ordered MoTe₀.₂₅Se₀.₅S₁.₂₅, free-standing 2D crystal; DFT-HSE06 (remark: doubtful); CBM depth below vacuum 3.71 eV
KMnVF₆(112̄0) slab (space group P312), 8.2 Å film; DFT-HSE06; calculated band gap 3.33 eV
La3Pt2NiIn3 (space group P-62m); r²SCAN+rVV10; cell volume per atom 23.1 Å3/atom
AgTaSe₂S (space group Cmc2₁); DFT-r2SCAN; E_f -0.66 eV atom⁻¹
Sr2PbSnO6 (space group P21/c); HISS; calculated band gap 2.98 eV
Ni₅AlSe₂ (space group I4/mmm), free-standing 2D crystal, 2 layers; rVV10; work function φ 4.90 eV
ZnIn₂Se₂S₂ (space group Cmm2); DFT-r2SCAN; cell volume per atom 25.6 Å3/atom
Pt₆PdSn (space group P4/mmm); DFT-PBEsol; electronic DOS in a window of about ±0.4 eV centered on the Fermi energy 0.994 states/eV per atom
Ti₄CrGa₃(100) slab (space group I4/mmm), 10.7 Å film; SOGGA; work function φ 4.43 eV
RuNiAl12 (space group Amm2), neutral Al vacancy (next to 10 Al and 1 Ni), 42-atom cell, from the pure elements; DFT-r2SCAN; E_form -0.21 eV
ordered Hf₀.₂₅Zr₀.₇₅Sb₀.₅P₀.₅(112̄0) slab (space group P3m1), 9.5 Å film; DFT-HSE06; work function φ 4.03 eV
Sn₆S₂SeTe₃ (space group C2/m), Br_Te (site 2 of 2), 1 in 9; DFT-r2SCAN (remark: doubtful: the cells may differ in a second way, such as a distortion that only some of them made, so their differences needn't come from the stated change); unit-cell edge length a 7.638 Å; length of lattice vector b 13.24 Å; lattice constant c 7.472 Å; ⟨dNN⟩ (dopant site, 6-fold coordination) 3.278 Å; volumetric strain based on volume per atom 2.935 %
HfSe (space group I41md), Ti substituting for Hf, 1 in 18; DFT-HSE06 (remark: doubtful: it includes the strain energy of another functional's geometry); substitution energy E_sub 0.21 eV
CaAu₂In₂ (space group P1̄), Cd_In (5-fold site), 1 in 12; DFT-PBEsol; substitution energy E_sub 0.16 eV
GeBi4Te7 (space group P-3m1); HISS; calculated width of the largest electronic gap close to EF 1.097 eV; calculated HOMO-LUMO energy gap ΔEHL 1.097 eV [experimental value: band gap 0.21 eV (powder, temperature dependence of resistivity in the intrinsic region)]
Ag₃Au₅Al₆ (space group Amm2); DFT-r2SCAN; electronic DOS in a window of about ±0.4 eV centered on the Fermi energy 0.199 states/eV per atom; Au₄Al₃–Ag₄Al₃ mixing energy (I4/mmm endmembers as reference) -19.35 meV atom⁻¹
Hf₄Zr₂CN₅ (space group C2/m), neutral C_N (site 3 of 3), 36-atom cell; HSEsol; electronic DOS in a window of about ±0.4 eV centered on the Fermi energy 0.229 states/eV per atom
Hf2PdSi2 (space group C2/m), Ge substituting for Si (next to 5 Hf, 3 Pd and 1 Si), 1 in 12; DFT-r2SCAN; electronic DOS in a window of about ±0.4 eV centered on the Fermi energy 0.383 states/eV per atom
Pt6ZnSb (space group P4/mmm), neutral Pt vacancy (next to 8 Pt, 2 Sb and 2 Zn), 32-atom cell, from the pure elements; DFT-PBEsol; E_form 0.98 eV
MgI2 (space group R-3m), sheet, 2 layers; HSE06+BSE (remark: doubtful: differences from other cells or methods may come from unequal k-meshes, smearings or other settings); EB of the lowest-lying direct exciton 0.806 eV; EX (lowest bright state) 4.155 eV
ScNbB3 (space group Cmcm), (001) surface, 7.8 Å film; DFT-PBEsol; electronic DOS in a window of about ±0.2 eV centered on the Fermi energy 0.477 states/eV per atom
MgZnSSe (space group Pm), I substituting for Se (site 4 of 4), 1 in 8; DFT-r2SCAN; unit-cell edge length a 7.011 Å; length of lattice vector b 4.015 Å; lattice constant c 13.18 Å; ⟨dNN⟩ (dopant site, 4-fold coordination) 2.986 Å; volumetric strain based on volume per atom 2.104 %
anti-ReO3 Cu₃N, Sc_Cu, 1 in 24; DFT-HSE06; calculated width of the largest electronic gap close to EF 0.581 eV; calculated HOMO-LUMO energy gap ΔEHL 0.000 eV [experimental value: undoped Cu3N (Pm-3m): band gap 1.75 eV]
Hf2GeSiO8 (space group Cmmm), neutral H interstitial, 24-atom cell, from the pure elements; DFT-PBEsol; E_form 0.42 eV
FeAs₄(001) slab (space group C2/m), 18.6 Å film; DFT-HSE06 (remark: doubtful: it includes the strain energy of another functional's geometry); surface energy γ 1.65 J m-2
LaCo₂(112̄0) slab (space group P6/mmm), 3.9 Å film; DFT-HSE06 (remark: doubtful: the cells may be in different spin or electronic states, so their differences needn't come from the stated change); electronic DOS in a window of about ±0.2 eV centered on the Fermi energy 0.229 states/eV per atom; spin polarisation of the electronic states near the Fermi level 82.55 %; largest local spin magnetic moment μ_spin 1.893 Bohr magnetons
TiVC (space group R3m), (11-20) surface, 7.5 Å film; rVV10 (remark: doubtful: it includes the strain energy of another functional's geometry); surface energy γ 3.15 J m-2
BaScSn(100) slab (space group P4/nmm), 5.0 Å film; DFT-HSE06; work function φ 2.69 eV
BaRu₂As₂, (101)-oriented slab, about 8 Å thick (on the ordered crystal's own axes), with Sb for the outermost As; WC; work function φ 4.41 eV
RuCo2Ni3Al6 (space group P2/m), (100) surface, 6.0 Å film; BLYP (remark: doubtful: it includes the strain energy of another functional's geometry); surface energy γ 1.38 J m-2
ordered PbSe₀.₇₅Te₀.₂₅ (space group Imm2); HISS+SOC (remark: doubtful: the gap is so narrow that the bands may be crossed or inverted); calculated min. direct gap 0.137 eV
Mg₂HgTe₃ (space group Cc); DFT-HSE06 (remark: doubtful: it includes the strain energy of another functional's geometry); E_f -0.77 eV atom⁻¹